YCu2 (space group Imma, no. 74) by r²SCAN -> V/N 17.6 Å³/atom [expt.: volume 18.07 Å³/atom (diffraction)]
LuBr3 (space group P63/mmc, no. 194) by HSE06+D3 -> V/N 35.2 Å³/atom
Li5NiOF5 (space group P4/mmm) by r²SCAN -> V/N 8.3 Å³/atom
Sm3Bi (space group Pm-3m, no. 221) by r²SCAN -> V/N 29.9 Å³/atom
EuSi(PO4)2 (space group C2/m, no. 12) by HSE -> V/N 11.8 Å³/atom
KCu2TaSe4 (space group Ama2, no. 40) by GGA-PBE -> V/N 27.2 Å³/atom [expt.: volume 25.52 Å³/atom (diffraction)]
Na2BaCu2As2 (space group Pm) by r²SCAN -> V/N 26.3 Å³/atom
K2CrSe2 (space group Immm) by GGA-PBE -> V/N 28.9 Å³/atom
In4V3ReO14 (space group R-3m) by r²SCAN+U -> V/N 11.1 Å³/atom
CsNaSe (space group P4/nmm, no. 129) by r²SCAN -> V/N 33.7 Å³/atom [expt.: volume 33.56 Å³/atom (diffraction)]
Fe2Pt (space group I41/amd, no. 141) by r²SCAN -> V/N 13.4 Å³/atom
LiNb3N4 (space group Pnnm, no. 58) by r²SCAN -> V/N 10.2 Å³/atom
Cs7Sr17I39 (space group P1, no. 1) by r²SCAN+rVV10 -> V/N 41.9 Å³/atom
Sr(NH3)2Cl2 (space group C2/m, no. 12) by r²SCAN+rVV10 -> V/N 15.2 Å³/atom
MnRhGa (space group P63/mmc) by r²SCAN -> V/N 14.2 Å³/atom
UFeRuSi2 (space group P4/nmm, no. 129) by r²SCAN -> V/N 16.0 Å³/atom